Computed values

## YCu4Zn2 in I4/mmm, +2.25% biaxial strain in the (001) plane, other dimensions held
BLYP results
computed band gap: 0.0 eV

## Mg2Si in Fm-3m, +3% biaxial strain in the (110) plane, other dimensions held
PBEsol+D3(BJ) results
remark: doubtful: the gap is so narrow that the bands may be crossed or inverted
computed direct band gap: 1.636 eV
expt.: unstrained Mg2Si (Fm-3m): smallest direct gap 2.17 eV (roughly, at 77 K, by reflectivity)